| Crystal | Symmetry | Case | measured | Functional | Result |
|---|---|---|---|---|---|
| Pt$_{2}$Te$_{3}$ | C2/m | Zn incorporated on the Pt sublattice (next to 6 Te), 1 in every 12 substituted | - | PBEsol | density of states within about 0.4 eV of the Fermi level 0.382 states/eV per atom |
| YPo | Fm-3m | - | volume 30.53 Å³/atom (diffraction) | r2SCAN+rVV10 | volume 31.3 Å³/atom |